First-principles data

DFT-PBE run on PbSi9 (R3m), (11-20) surface, 5.9 Å film (remark: doubtful: the gap is so narrow that the bands may be crossed or inverted) finished: calculated band-gap energy = 0.1 eV
DFT (r2SCAN) run on BN (P-6m2), sheet, 5 layers finished: calculated band-gap energy = 4.9 eV; vs expt.: BN (P-6m2): optical gap = 5.83 eV (film, 1 layer, UV-vis absorption)
PBE+D4 run on (11-20) β-TeO3 surface, 12.6 Å film (remark: doubtful: the gap is so narrow that the bands may be crossed or inverted) finished: calculated band-gap energy = 0.1 eV; vs expt.: bulk TeO3 (R-3c): optical gap = 3.1 eV (at an unstated temperature, by diffuse reflectance)
hybrid DFT (HSE06) run on MgTe, (11-20) film, about 9 Å thick, with Se for the outermost Te finished: calculated band-gap energy = 3.5 eV
hybrid DFT (HSE06) run on (11-20) rhombohedral Al2NP surface (#160), 7.0 Å film finished: calculated band-gap energy = 2.2 eV
hybrid DFT (HSE06) run on BiSb3Te6 (Pm), sheet, 1 layer finished: calculated band-gap energy = 1.1 eV; vs expt.: bulk BiSb3Te6 (alloy, R-3m): band gap = 0.17 eV (FTIR absorption edge)
PBE+D3(BJ) run on Sb8Se5STe6 (P1) finished: calculated band-gap energy = 0.2 eV
hybrid DFT (HSE06) run on β-Ag2Te (#14) finished: calculated band-gap energy = 0.0 eV; vs expt.: band gap = 0.1 eV (α, monoclinic)
DFT-PBE run on AlCu, slab model of the (100) surface, about 9 Å thick, with Ti for the outermost Al finished: calculated band-gap energy = 0.0 eV
optB88-vdW run on Pt2HgTe3 (P-3m1) finished: calculated band-gap energy = 0.0 eV
DFT (r2SCAN) run on wurtzite GaAs (#186) finished: calculated band-gap energy = 1.0 eV; vs expt.: GaAs (phase not stated): band gap = 1.42 eV (crystalline material)
DFT-PBE run on (111) cubic Al3Ag surface (#221), 7.0 Å film finished: calculated band-gap energy = 0.0 eV
revPBE run on (110) orthorhombic MoB4 surface (#71), 12.6 Å film finished: calculated band-gap energy = 0.0 eV
DFT-PBEsol run on InGaSb2 (P3m1), (11-20) surface, 4.5 Å film finished: calculated band-gap energy = 1.3 eV; vs expt.: bulk Ga0.5In0.5Sb (alloy, F-43m): band gap = 0.34 eV
HSE06@PBE run on orthorhombic B6P4SbAs (#21) finished: calculated band-gap energy = 1.4 eV
WC run on tetragonal WMoN (#109) finished: calculated band-gap energy = 0.0 eV